We ran DFT-LDA on alpha-manganic oxide in #61 and found that its spin contribution to the Mn magnetic moment is 3.05 μ_B. Experimentally, it has an ordered moment of 4.2 μB (for Mn, 2 K, neutron powder diffraction).
We ran RPBE on MnI2 in P-3m1 and found that its spin contribution to the Mn magnetic moment is 4.49 μ_B. Experiment gives it an ordered moment of 4.6 μB (CdI2 type, for Mn, helimagnetic phase).